Calculated properties

Task: estimate the r2SCAN result for MgEu (space group Pm-3m) (-1% uniaxial strain along [001]).
Answer: net moment 3.62 μB per atom

Q: What does PBEsol give for CaMnSi (space group P4/nmm, No. 129)?
A: The net moment is 0.60 μB per atom.

Q: What does PBE give for L12 Fe3Pt (uniaxial [001] strain of +1%)?
A: The net moment is 2.01 μB per atom.
In experiments on unstrained Fe0.75Pt0.25 (alloy, Fm-3m), the saturation moment per atom is 2.02 μB (experiment).

Task: estimate the PBEsol result for HgBa2CoO4 (space group P4/mmm, No. 123).
Answer: net moment 0.23 μB per atom

Q: What does PBEsol give for TiTa3Co8 (space group P-4m2) (-1% biaxial strain in the (001) plane)?
A: The net moment is 0.18 μB per atom.

Task: estimate the PBE+U result for Co2Ta2VO8 (space group C2/c, No. 15).
Answer: net moment 0.00 μB per atom

Q: What does rev-vdW-DF2 give for MnNbI6 (space group P-31m, No. 162)?
A: The net moment is 0.50 μB per atom.

Task: estimate the WC result for PdRhCo4Pt2 (space group P2/m, No. 10).
Answer: net moment 1.10 μB per atom

Q: What does SCAN give for ferric chloride (space group Pm-3m, No. 221) (at p = 6 GPa)?
A: The net moment is 0.00 μB per atom.

Task: estimate the PBE result for manganese(II,III) oxide (space group F-43m, No. 216).
Answer: net moment 1.14 μB per atom
In the lab, Mn3O4 (I41/amd) shows a saturation moment per atom of 0.267 μB (in a field of 10 kOe).

Task: estimate the HSE06 result for HfNbTi2O8 (space group Cmmm).
Answer: net moment 0.08 μB per atom

Task: estimate the BLYP result for PtNi5 (space group Cmmm, No. 65) (uniaxial [001] strain of -2%).
Answer: net moment 0.60 μB per atom